Calculated properties

crystal & space group & system & functional & remark & result & lab value \\
\hline
BaCuF$_4$ & Cmc2$_1$, No. 36 & -2% uniaxial strain along [100] & PET-OMat-S (machine-learned potential) & - & cell volume per atom 15.2 Å³/atom & unstrained BaCuF4 (Cmc21): volume = 14.46 Å³/atom (diffraction) \\
Re2SSe3 & - & sheet, on the lattice of W2SSe3 & GGA-PBE & - & density of electronic states g(E) within roughly 0.2 eV on either side of the Fermi level 0.391 states/eV per atom & - \\
zinc-blende GaAs & F-43m & -1.5% biaxial strain in the (110) plane & GGA-PBE & - & cell volume per atom 23.2 Å³/atom & unstrained GaAs (F-43m): volume = 22.59 Å³/atom (diffraction) \\
KLiTa$_2$O$_6$ & R3, No. 146 & - & GGA-PBE & - & electron band mass 0.67 m_0 & - \\
Cu$_2$ZnSnS$_4$ & I-42m, No. 121 & - & vdW-DF-cx & - & cell volume per atom 19.9 Å³/atom & Cu2ZnSnS4 (I-4): volume = 20.02 Å³/atom (293 K, diffraction) \\
bcc Sn & Im-3m, No. 229 & - & TPSS & - & cell volume per atom 26.8 Å³/atom & Sn (I41/amd): volume = 27.05 Å³/atom (diffraction) \\
Hf$_2$ZrTaO$_8$ & C222, No. 21 & - & r²SCAN & doubtful & density of electronic states g(E) within roughly 0.4 eV on either side of the Fermi level 0.264 states/eV per atom & - \\
NbWMo$_3$ & Fmm2, No. 42 & +2% biaxial strain in the (001) plane & GGA-PBEsol & - & density of electronic states g(E) within roughly 0.2 eV on either side of the Fermi level 0.519 states/eV per atom; mean in-plane stress (negative in compression) 7.762 GPa & - \\
In$_4$ScAl$_3$N$_8$ & Cm, No. 8 & - & PET-MAD-S 1.6 (machine-learned potential) & - & G$_{Hill}$ 72.81 GPa; E$_{Hill}$ 190.1 GPa; ν (Hill average) 0.306; speed of sound (longitudinal, polycrystalline) 6.916 km/s; transverse acoustic velocity v$_T$ in polycrystalline form 3.659 km/s; θ$_D$ from the mean sound velocity 513.9 K & - \\
WMoCo$_6$ & P-6m2, No. 187 & -0.8% biaxial strain in the (11-20) plane & PET-OMat-S (machine-learned potential) & - & cell volume per atom 11.4 Å³/atom & - \\
NiPdGeSi & Pm, No. 6 & - & LDA & - & cell volume per atom 13.5 Å³/atom & - \\
B20 AuBe & - & - & GGA-PBEsol & - & density of electronic states g(E) within roughly 0.2 eV on either side of the Fermi level 0.232 states/eV per atom & - \\
Sn$_2$GeSiO$_8$ & Pm, No. 6 & +1.5% biaxial strain in the (001) plane, other dimensions held & GW (G0W0 from PBE) & - & theoretical minimum direct energy gap 2.823 eV & - \\
cubic perovskite KNbO$_3$ & - & - & GW (G0W0 from LDA) & - & theoretical band gap E$_g$ 2.59 eV & - \\
CsScCl$_3$ & P6$_3$/mmc, No. 194 & - & GGA-PBE & - & a 7.650 Å; length of lattice vector c 5.995 Å; calculated density 3.107 g/cc; average nearest-neighbour interatomic distance 2.834 Å & a = 7.35, c = 6.045 Å (diffraction) \\
SiSn & P6$_3$mc, No. 186 & - & GGA-PBE & - & cell volume per atom 27.9 Å³/atom & - \\
IrNiGeSi & Pmc2$_1$, No. 26 & - & GGA-PBEsol & - & density of electronic states g(E) within roughly 0.2 eV on either side of the Fermi level 0.320 states/eV per atom & - \\
Zr$_3$Mo$_3$Bi$_2$ & R32, No. 155 & - & GGA-PBE & doubtful & density of electronic states g(E) within roughly 0.2 eV on either side of the Fermi level 0.630 states/eV per atom & - \\
α-Ti & P63/mmc & - & r²SCAN & - & calculated density 4.595 g/cc; average nearest-neighbour interatomic distance 2.871 Å; a 2.936 Å; length of lattice vector c 4.635 Å; minimum nearest-neighbour distance for Ti 2.871 Å & density = 4.5 g/cm³ (298 K), a = 2.95, c = 4.72 Å \\
HLuO$_2$ & Pa-3, No. 205 & on the lattice of HInO2 & PET-OMat-S+D3(BJ) (machine-learned potential) & - & G$_{Hill}$ 65.41 GPa; E$_{Hill}$ 175.4 GPa; C11 256.3 GPa; C12 147.3 GPa; C44 73.86 GPa; ν (Hill average) 0.341 & - \\
Ge$_5$Si$_9$ & R3m, No. 160 & +0.75% uniaxial strain along [0001] & revTPSS & - & theoretical minimum direct energy gap 0.924 eV & - \\
anatase TiO2 & I41/amd & +1% biaxial strain in the (001) plane & HSE & - & theoretical band gap E$_g$ 3.55 eV & unstrained TiO2 (anatase, I41/amd): band gap = 3.23 eV \\
3R-WS2 & R3m & - & HSE06@PBE & - & theoretical band gap E$_g$ 1.50 eV & optical gap = 2.07 eV (3R) \\
GeSnO$_2$ & P4/nmm, No. 129 & - & LDA & - & theoretical band gap E$_g$ 0.00 eV & - \\
CrNbC$_2$ & P4/mmm, No. 123 & - & GGA-PBE & - & magnetic moment per atom 0.55 μB per atom & - \\
Nb4AsP3 & C2 & +2.4% uniaxial strain along [010] & GGA-PBE & - & a 4.749 Å; b-axis length 11.78 Å; length of lattice vector c 4.749 Å; calculated density 6.742 g/cc; average nearest-neighbour interatomic distance 2.557 Å; shortest P–neighbor distance in the first coordination shell 2.546 Å & - \\
TiTaAlC & P-3m1, No. 164 & -1.5% biaxial strain in the (0001) plane & GGA-PBEsol & - & ε$_{zz}$ (z normal to the (0001) plane) 0.891 % & - \\
orthorhombic MgGeN$_2$ & Pna2$_1$, No. 33 & +1.5% uniaxial strain along [001] & HSE06@PBE & - & theoretical band gap E$_g$ 4.07 eV & MgGeN2 (Pna21): band gap = 4.28 eV (film, optical transmittance) \\
Be$_2$BiCl & P3m1, No. 156 & - & PBE+D3(BJ) & - & density of electronic states g(E) within roughly 0.2 eV on either side of the Fermi level 0.181 states/eV per atom & - \\
ZrSe2 & P-3m1 & - & PBE+D3(BJ) & without LO-TO splitting & highest-frequency Γ mode without LO–TO splitting 250 cm⁻¹ & - \\
Pd$_2$SnSi & Pmn2$_1$, No. 31 & - & rev-vdW-DF2 & - & ΔH$_f$ -0.40 eV atom⁻¹ & - \\
In$_4$Al$_4$As$_3$Sb$_5$ & Pmm2, No. 25 & - & GGA-PBEsol & - & cell volume per atom 29.3 Å³/atom & - \\